compound & symmetry & case & functional & remark & result & experiment \\
\hline
CaZnSeS & P3m1 & - & hybrid DFT (HSE06) & - & calculated minimum direct energy gap 2.60 eV; bandgap calculated with spin–orbit coupling (SOC) 2.47 eV; mass per unit volume 3.30 g/cm³; ΔE vs. competing phases 195 meV per atom & - \\
AgCd2GaS2Te2 & Cm & - & hybrid DFT (HSE06) & - & calculated minimum direct energy gap 0.48 eV; bandgap calculated with spin–orbit coupling (SOC) 0.43 eV & - \\
Ti2Sn3O10 & Cmm2 & - & hybrid DFT (HSE06) & - & calculated minimum direct energy gap 3.59 eV; bandgap calculated with spin–orbit coupling (SOC) 3.59 eV & - \\
Pb3Bi2S6 & C2/m & - & hybrid DFT (HSE06) & - & calculated minimum direct energy gap 1.01 eV; bandgap calculated with spin–orbit coupling (SOC) 0.47 eV & - \\
AgBaFSe & P4/nmm & - & hybrid DFT (HSE06) & - & calculated minimum direct energy gap 2.27 eV; bandgap calculated with spin–orbit coupling (SOC) 2.16 eV & - \\
InSbS3 & Cmc21 & - & hybrid DFT (HSE06) & - & calculated minimum direct energy gap 1.68 eV; bandgap calculated with spin–orbit coupling (SOC) 1.05 eV & - \\
LiCdAsO4 & Pnma & - & hybrid DFT (HSE06) & - & calculated minimum direct energy gap 4.29 eV; bandgap calculated with spin–orbit coupling (SOC) 4.28 eV & - \\
Cu2HgS3SiTe & Cm & - & hybrid DFT (HSE06) & - & calculated minimum direct energy gap 1.28 eV; bandgap calculated with spin–orbit coupling (SOC) 1.24 eV & - \\
pseudowollastonite-type strontium germanate & C2/c & - & hybrid DFT (HSE06) & - & calculated minimum direct energy gap 5.34 eV & SrGeO3 (cubic perovskite, Pm-3m): smallest direct gap = 3.5 eV \\
Ag2GeS3 & Cmc21 & - & hybrid DFT (HSE06) & - & calculated minimum direct energy gap 1.82 eV & smallest direct gap = 2.13 eV (powder, UV-vis diffuse reflectance) \\
ordered PtSe0.5S0.5 & P-4m2 & - & hybrid DFT (HSE06) & - & calculated minimum direct energy gap 1.48 eV; bandgap calculated with spin–orbit coupling (SOC) 1.39 eV & - \\
Be2Ge2AsP3 & C2 & - & hybrid DFT (HSE06) & - & calculated minimum direct energy gap 1.80 eV; bandgap calculated with spin–orbit coupling (SOC) 1.43 eV & - \\
zinc-blende tin telluride & - & no spin & HSEsol & - & calculated minimum direct energy gap 1.05 eV; mass per unit volume 4.58 g/cm³ & SnTe (Fm-3m): band gap = 0.3 eV (0 K); SnTe (cubic, Fm-3m): density = 6.45 g/cm³ \\
CuS3Sb & R-3 & - & hybrid DFT (HSE06) & - & calculated minimum direct energy gap 0.93 eV & - \\
pyrochlore Y2Hf2O7 & Fd-3m & - & hybrid DFT (HSE06) & - & calculated minimum direct energy gap 4.81 eV; bandgap calculated with spin–orbit coupling (SOC) 4.74 eV & - \\
CsTbSe4 & P4/nbm & - & hybrid DFT (HSE06) & 4f levels left out & calculated minimum direct energy gap 1.96 eV; bandgap calculated with spin–orbit coupling (SOC) 1.26 eV & - \\